First-principles data

Calculations on orthorhombic TiTaNb6 (Amm2, #38) (lattice fixed to that of TiTaW6) with vdW-DF yield a theoretical bandgap of 0.00 eV. With LDA (VWN), we obtain for tetragonal Mg5SSe4 (I4/mmm, #139) a theoretical bandgap of 1.81 eV. Calculations on tetragonal WRu3Al2 (P4/mmm, #123) (-1% isotropic strain within the (100) plane) with hybrid DFT (HSE06) yield a theoretical bandgap of 0.00 eV. Calculations on CuPtSn8 (C222) with DFT (PBEsol) yield a theoretical bandgap of 0.00 eV. With DFT-LDA, we obtain for CrMn2Ni (Fm-3m) (+1.2% biaxial strain in the (001) plane) (remark: doubtful) a theoretical bandgap of 0.00 eV. Calculations on ferroelectric lithium metaniobate (R3c, #161) (+1% (11-20) biaxial strain, out-of-plane dimension fixed) with DFT-LDA yield a theoretical bandgap of 3.60 eV. Measurements on unstrained LiNbO3 (trigonal, R3c) find a band gap of 4.0 eV. Calculations on monoclinic Rh3Cu6InSn2 (C2/m, #12) with GAM yield a theoretical bandgap of 0.00 eV. With HSEsol, we obtain for rhombohedral Ga4AlAsBi4 (R3m, #160) a theoretical bandgap of 0.00 eV. With DFT (PBEsol), we obtain for AgCs2GaF6 (P-3m1) (on the lattice of AgTl2GaF6) a theoretical bandgap of 3.18 eV. Calculations on cubic SnS2 (stannic sulfide) (Fd-3m, #227) (-1.2% uniaxial deformation along [001]) with hybrid DFT (HSE06) yield a theoretical bandgap of 2.08 eV. Experimentally, unstrained SnS2 (berndtite, P-3m1) has a band gap of 2.1 eV. Calculations on anti-ThCr2Si2-type La2BiO2 (+1.6% isotropic strain within the (001) plane) with hybrid DFT (HSE06) yield a theoretical bandgap of 0.00 eV. With rVV10, we obtain for 3R-tantalum(IV) selenide (strained +4.5% in shear between [1-100] and [11-20]) a theoretical bandgap of 0.00 eV. When unstrained TaSe2 (R3m) is measured, the band gap is 0 eV (a metal, no gap). Calculations on alpha-oxygen (under 4.5 GPa pressure) with r²SCAN+D3(BJ)+SOC yield a theoretical bandgap of 1.58 eV. With DFT (r2SCAN), we obtain for orthorhombic SrScAgS3 (Cmcm, #63) a theoretical bandgap of 1.63 eV. With hybrid DFT (HSE06), we obtain for Mg5HgSe4Te2 (P3m1) a theoretical bandgap of 1.39 eV. Calculations on AlInSi2S6 (Cm) (+1.2% uniaxial strain along [100]) with HSE06+D3(BJ) yield a theoretical bandgap of 1.84 eV. Calculations on orthorhombic MnCuPtAu (Pmmm, #47) with DFT (PBEsol) yield a theoretical bandgap of 0.00 eV. With hybrid DFT (HSE06), we obtain for orthorhombic BaMg2O3 (Immm, #71) a theoretical bandgap of 4.73 eV. Calculations on monoclinic KTlIn2F4 (Pm, #6) with MS0 yield a theoretical bandgap of 0.84 eV. With DFT (PBEsol), we obtain for tetragonal Zr2FeZn (P4/mmm, #123) a theoretical bandgap of 0.00 eV. With CAM-B3LYP, we obtain for orthorhombic HfO2 (hafnium(IV) oxide) (Pca21, #29) ([100] axis strained by +1%, remaining dimensions unchanged) a theoretical bandgap of 9.27 eV. Experiment gives unstrained HfO2 (phase not stated) a band gap of 5.8 eV (approximate value). Calculations on monoclinic Ga3AlN3As (Pm, #6) (+1.2% isotropic strain within the (001) plane) with LAK yield a theoretical bandgap of 0.00 eV. Calculations on tetragonal BaZn4GeSi2 (P4/mmm, #123) with hybrid DFT (HSE06) yield a theoretical bandgap of 0.00 eV. With WC, we obtain for trigonal GeTe2 (germanium ditelluride) (P-3m1, #164) a theoretical bandgap of 0.00 eV. Experiment gives GeTe2 (phase not stated) an optical gap of 0.7 eV (film, crystallised by annealing at 200 C, 100 nm thick, Tauc plot). Calculations on Mg4ZnSe5 (R3m) with hybrid DFT (HSE06) yield a theoretical bandgap of 3.02 eV. Calculations on tetragonal MgHg3S4 (I-42m, #121) with hybrid DFT (HSE06) yield a theoretical bandgap of 1.34 eV. Calculations on Cd6Be2Se5Te3 (P3m1) with hybrid DFT (HSE06) yield a theoretical bandgap of 0.94 eV. Calculations on Ba2Hf3S8 (C2/m) with MVS yield a theoretical bandgap of 2.33 eV. With B3LYP, we obtain for orthorhombic barium indium oxide (+2.4% uniaxial deformation along [100]) a theoretical bandgap of 2.44 eV. Experiment gives Ba2In2O5 (Ima2) an optical gap of 2.94 eV (at an unstated temperature, by diffuse reflectance spectroscopy, on a polycrystal). Calculations on rhombohedral Cd4SeTe3 (R-3m, #166) with hybrid DFT (HSE06) yield a theoretical bandgap of 0.00 eV. With HISS+SOC, we obtain for monoclinic HgAl2PbBr4 (C2/m, #12) (lattice fixed to that of HgTl2PbBr4) (remark: doubtful) a theoretical bandgap of 0.37 eV. Calculations on monoclinic K6PbGeSe6 (Cm, #8) with hybrid DFT (HSE06) yield a theoretical bandgap of 1.95 eV.